Calculations on CaScPd₂ [Fm3̄m] with r2SCAN, quasi-harmonic to first order yield an average linear CTE at 300 K (r2SCAN) of 17.6 ×10⁻⁶ K⁻¹, a r2SCAN average linear TEC in the range 300–1000 K of 18.1 ×10⁻⁶ K⁻¹, a mode-averaged Grüneisen parameter at 300 K calculated with the r²SCAN functional of 2.184 and a (∂P/∂T)_V at 300 K (r2SCAN) of 4.54 MPa/K.
With r2SCAN+U, we obtain for NiTeO4 [P2/c] an average volume per atom of 10.8 Å3/atom.
With anisotropic Eliashberg theory in r2SCAN, we obtain for SrRhGe₂ [Cmcm] a T_c (anisotropic Eliashberg, r2SCAN) of 3.3 K.
Calculations on Ruddlesden–Popper Sr₃Sn₂O₇ [Cmc2₁] with DFT-r2SCAN yield an average volume per atom of 14.2 Å3/atom. Measurements on Sr3Sn2O7 (Cmcm) find a volume of 14.12 Å³/atom (diffraction).